Calculated properties

GdNiBi (space group F-43m) was studied in GGA-PBEsol, where its compression modulus equals 88 GPa.

tetragonal ordered Hf0.75Zr0.25O2 (space group P-4m2) (biaxial ε∥ = +1%, (100) plane) was studied in GGA-PBE, where its average electron effective mass equals 1.10 mₑ.

orthorhombic ordered CdSe0.25Te0.75 (space group Pmm2) (biaxial ε∥ = -1.5%, (100) plane) was studied in HSE06@PBE, where its theoretical lowest direct bandgap equals 1.227 eV.

Within PBE+D3(BJ), trigonal ZrSn4Se10 (space group P-3m1) is found to have a mass density of 5.943 g/cm3, a mean distance to the closest neighbouring atom of 2.716 Å, an a-axis lattice constant of 3.813 Å and an average nearest-neighbor distance at the 6-coordinate Zr site of 2.699 Å.

Within SevenNet-l3i5 (machine-learned potential), tetragonal Al2CoNi (space group P4/mmm) is found to have a V/N of 12 Å^3/atom.

TaNb5As2P4 (space group Imm2) (-1% uniaxial strain along [001]) was studied in GGA-PBEsol, where its N(E) within ~0.4 eV of EF equals 0.258 states/eV per atom, its strain energy per atom equals 1.165 meV per atom and its axial stress under uniaxial loading (tensile positive) equals -2.042 GPa.

tetragonal Zn3SeTe2 (space group I-4m2) was studied in DFT-LDA, where its directionally averaged hole effective mass (harmonic mean) equals 0.187 mₑ, its GH equals 23.61 GPa, its Young's modulus (Voigt–Reuss–Hill average) equals 62.56 GPa, its second-order elastic constant C11 equals 97.89 GPa and its second-order elastic constant C12 equals 32.79 GPa.

tetragonal ZrO2 (space group P42/nmc) was studied in GGA-PBEsol, where its static relative permittivity equals 50. Experiment gives it a static permittivity of 26 (tetragonal, ceramic, 298 K, at 100 kHz).

Within GGA-PBE, monoclinic Sn3HfO8 (space group Pm) (under uniaxial strain of +1.6% in the [100] direction) is found to have a V/N of 19 Å^3/atom.

fluorite-type CoSi2 (space group Fm-3m) (biaxial ε∥ = -3%, (001) plane) was studied in DFT-LDA, where its V/N equals 12 Å^3/atom. Experimentally, unstrained CoSi2 (Fm-3m) has a volume of 12.87 Å³/atom (diffraction).

Within DFT-LDA, trigonal BiZnMgI (space group P3m1) is found to have a lowest zone-centre optic mode frequency (negative when imaginary) of 20.06 cm^-1.

Within r2SCAN+D3(BJ), trigonal Se (space group P3121) (+2% biaxial strain in (0001), no Poisson relaxation) (remark: doubtful: it relaxed to a cell whose proportions differ from the given one's by over 8%) is found to have a theoretical lowest direct bandgap of 1.374 eV. Experimentally, unstrained Se (P3221) has a smallest direct gap of 1.95 eV (at an unstated temperature).